Computed values

Formula	Symmetry	System	Theory	Remark	Result	experiment
TaB2	I41/amd	(100) face, 7.9 Å film	BEEF-vdW	doubtful: it includes the strain energy of another functional's geometry	surface energy 2.61 J/m²	-
t-VLaO4	-	platinum substitutional on vanadium, 25% Pt	DSH	-	theoretical largest Eg near the Fermi energy 3.122 eV; theoretical ε(lowest unoccupied) − ε(highest occupied) 3.122 eV; cell spin magnetic moment 1 Bohr magnetons; largest local spin magnetic moment μ_spin 0.431 Bohr magnetons	undoped VLaO4 (monoclinic monazite, P21/c): band gap = 3.5 eV (powder)
Ti3VFe4	P4/mmm	Mn substituting for Fe (8-fold site), 1 in 16	r2SCAN	doubtful	a 2.976 Å; c 11.97 Å; mean dopant–neighbour distance over the 8 closest atoms 2.583 Å; relative variation of the volume per atom -0.400 %	-
Al2Cu2AgPt3	Pmmm	palladium substitutional on copper, 1 in 8	r2SCAN	-	a 3.913 Å; cell length b 4.011 Å; c 7.217 Å; mean dopant–neighbour distance over the 12 closest atoms 2.743 Å; relative variation of the volume per atom 0.758 %	-
Ga2B5P6Sb	R3m	neutral gallium antisite on the boron site (site 1 of 5), 42-atom cell, from the pure elements	HSE06	doubtful: it includes the strain energy of another functional's geometry	ΔEf -0.34 eV	-
Ir2Ti2Gd	Fmmm	-	HSE06	-	net magnetic moment μ 1.66 Bohr magnetons per atom	-
HfZn2SiO6	R3	-	PBEsol	-	cell volume per atom 9.9 Å³ per atom	-
Be4Si3CN8	C2	-	SG4	-	electron effective mass 0.38 m_0	-
YPSe4	P-1	chlorine substitutional on selenium (site 1 of 4), 1 in 16	r²SCAN+rVV10	-	cell spin magnetic moment 1 Bohr magnetons; largest local spin magnetic moment μ_spin 0.247 Bohr magnetons	-
Zn3Mg4	R-3	silver substitutional on magnesium (next to 8 Mg and 6 Zn), 1 in 16	LDA	doubtful: it includes the strain energy of another functional's geometry	energy of substitution -0.68 eV	-
Zr2CrZn	P4/mmm	(110) surface, 9.2 Å film	r²SCAN+rVV10	-	average DOS within approximately ±0.2 eV of the Fermi level 0.701 states/eV per atom; spin polarization P close to the Fermi level -48.66 %; largest local spin magnetic moment μ_spin 3.359 Bohr magnetons	-
AgPd14Sc	P4/mmm	neutral palladium-site vacancy (site 4 of 5), 32-atom cell	r2SCAN	-	mean outward NN displacement Δr around the defect -0.050 Å; maximum host-atom displacement Δr_max 0.137 Å	-
SnGe	P-1	Sb substituting for Sn (site 2 of 3), 1 in 12	rev-vdW-DF2	-	average DOS within approximately ±0.4 eV of the Fermi level 0.170 states/eV per atom	-
Mg2SeI2	R-3m	2D sheet, 1 layer	HSE06+BSE	-	exciton binding energy (lowest direct state) 0.665 eV; optical gap (lowest bright exciton) 3.285 eV	-
Pt2TiSe3Te3	P3m1	iodine substitutional on tellurium (site 1 of 3), 1 in 12	BEEF-vdW	doubtful	largest local spin magnetic moment μ_spin 0.392 Bohr magnetons	-
La2Pt3AgSn4	P-4m2	-	OFR2	-	average DOS within approximately ±0.4 eV of the Fermi level 0.458 states/eV per atom	-